compound, symmetry, system, method, remark, top zone-centre optical mode [1/cm], experiment
Cu5 In3 O4, Cm, -, SevenNet-0 (machine-learned potential), without LO-TO splitting, 660, -
TlPbI3 (thallium lead iodide), Pm-3m, -, MS2, without LO-TO splitting, 82, -
C2 N1 Ta1 Zr2, P3m1, -, PET-OMAD-S (machine-learned potential), without LO-TO splitting, 623, -
L10 PtZn, -, "(001) biaxial strain, ε = +2%", PET-OMat-S (machine-learned potential), without LO-TO splitting, 182, -
CdF2 (cadmium fluoride), -, "nanosheet, +1.6% uniaxial strain along the shortest lattice vector", RPBE, without LO-TO splitting, 312, -
Al1 Au1 B7 Ru3, Pm, -, PET-MAD-S 1.6 (machine-learned potential), without LO-TO splitting, 776, -
Ge1 Pt1 Se1 Te1, P4/mmm, -, PBEsol, without LO-TO splitting, 191, -
As1 Cu3 S3, R3c, -, PET-MAD-S 1.6 (machine-learned potential), without LO-TO splitting, 363, -
zinc-blende SiGe, F-43m, -, GFN1-xTB (tight binding), without LO-TO splitting, 332, "Si0.5Ge0.5 (diamond-type random alloy, Fd-3m): highest zone-centre phonon 490 cm⁻¹ (film, 300 K, Raman scattering)"
Ca1 Mg1 O8 Pt3, R3m, -, SevenNet-0 (machine-learned potential), without LO-TO splitting, 578, -
defect chalcopyrite mercury thiogallate, -, "(001) biaxial strain, ε = +0.5%", PBEsol, without LO-TO splitting, 357, -
ordered W0.4Mo0.6, Fmmm, -, r2SCAN, without LO-TO splitting, 255, -
wurtzite aluminum nitride, -, under 6 GPa, PBE, without LO-TO splitting, 731, "AlN (F-43m): highest zone-centre phonon 646 cm⁻¹ (film, infrared spectroscopic ellipsometry)"
As2 Ga2 In1 Sb1, I-4m2, -, PET-OMat-S (machine-learned potential), without LO-TO splitting, 226, -
Ga2 O5 Zn2, P63/mmc, -, SevenNet-l3i5 (machine-learned potential), without LO-TO splitting, 619, -
As1 Cd1 Cl1 Mn1, R3m, -, PET-OMat-S (machine-learned potential), not the ground state; without LO-TO splitting, 240, -
InAlSb2, P-4m2, +1.6% uniaxial strain along [001], PBEsol, without LO-TO splitting, 309, -
2H-tin disulfide, -, -, PBE+D3(BJ), without LO-TO splitting, 331, "highest zone-centre phonon 339 cm⁻¹ (single crystal, room-temperature far-infrared reflectivity)"
Cd5 Mg1 Se6, P3m1, -, PET-OMAD-S+D3(BJ) (machine-learned potential), without LO-TO splitting, 301, -
ZnSiS3, R3c, -, PET-OMat-S (machine-learned potential), without LO-TO splitting, 386, -
Ca1 O2 Te1 Ti1, P3m1, under +6.75% shear between [0001] and [1-100], PBE, without LO-TO splitting, 552, -
Co3 Cu1, P-6m2, -, SevenNet-0 (machine-learned potential), without LO-TO splitting, 227, -
3R-tungsten disulfide, R3m, under 1.5 GPa, optB88-vdW, without LO-TO splitting, 423, "WS2 (P63/mmc): highest zone-centre phonon 438 cm⁻¹ (at 300 K, by infrared reflectance, on a pressed pellet)"
magnesium metasilicate ilmenite, -, [0001] axis strained uniaxially by +1%, rigid-ion Morse (force field), without LO-TO splitting, 910, "unstrained MgSiO3 (R-3): highest zone-centre phonon 802 cm⁻¹ (powder, 293 K, Raman spectroscopy)"
Ga1 In1 O3, R3c, -, LDA, without LO-TO splitting, 648, -
cubic potassium niobate, -, "(001) biaxial strain, ε = +2.25%", PET-OMAD-S (machine-learned potential), without LO-TO splitting, 471, "unstrained KNbO3 (cubic, Pm-3m): highest zone-centre phonon 826 cm⁻¹ (710 K, LO3 mode, IR reflectance)"
NiAs-type SnCu, -, -, r2SCAN, without LO-TO splitting, 231, -
Ag1 Au2 N1, P4/mmm, "(001) biaxial strain, ε = +1%", SCAN, without LO-TO splitting, 445, -
Be3 Hg1 S2 Te2, P3m1, -, PET-OMat-S (machine-learned potential), without LO-TO splitting, 598, -
C3 Si1, P3m1, under +1.2% shear between [0001] and [1-100], PBEsol, without LO-TO splitting, 1104, -
Sr2CaHf3O9, P4/mmm, -, SevenNet-l3i5 (machine-learned potential), without LO-TO splitting, 781, -
As2 In6 P3 Sb1, P31m, -, GFN1-xTB (tight binding), without LO-TO splitting, 327, -